| formula | symmetry | functional | remark | result | experimental value |
|---|---|---|---|---|---|
| Zn2(NH2)F3 | Pc, No. 7 | r2SCAN+rVV10 | without LO-TO splitting | top optical phonon 3490 cm-1 | - |
| Rb2KZrOF5 | I4mm, No. 107 | hybrid DFT (HSE06) | - | calculated least direct gap 6.32 eV | - |
| CaMg4In5 | P4/m, No. 83 | DFT (r2SCAN) | - | width of the hyperbolic range of photon energy 0.00 eV; chroma C* 1; lightness L* 90; redness a* -1; yellowness b* 0.00; least plasma energy over polarisations 6.68 eV | - |
| SrB4O7 | Pmn21 | hybrid DFT (HSE06) | - | calculated band gap 9.22 eV | optical gap 10.33 eV (orthorhombic Pmn21, optical absorption edge) |
| TiO(OH)2 (titanyl hydroxide) | Ima2, No. 46 | r2SCAN+D4 | - | net moment 0.00 μB/atom | - |
| Ca2LaH7 | P3m1, No. 156 | DFT (r2SCAN) | - | energy of formation -0.65 eV/atom | - |
| Cr5B3 | I4/mcm, No. 140 | DFT (r2SCAN) | - | density 6.73 g/cm³; energy above competing phases 39 meV/atom; cohesive energy 4.78 eV/atom; states at Fermi level 0.70 per eV per atom | - |
| LiBiTe2 | Fdd2 | r2SCAN+D4 | - | density 6.48 g/cm³; energy above competing phases 46 meV/atom | - |
| SrTl5PbH | P4/nmm | r2SCAN+rVV10 | - | net moment 0.00 μB/atom | - |
| Bi2InAlSe6 | P3m1, No. 156 | r2SCAN with spin-orbit coupling | - | valley splitting of the valence edge in r2SCAN 0.000 meV | - |
| LiGaGe6Te2 | P3m1, No. 156 | DFT (r2SCAN) | - | density 5.04 g/cm³; energy above competing phases 97 meV/atom; cohesive energy 3.42 eV/atom; states at Fermi level 0.12 per eV per atom | - |
| YIr3C | Pm-3m | DFT (r2SCAN) | - | energy of formation -0.25 eV/atom | - |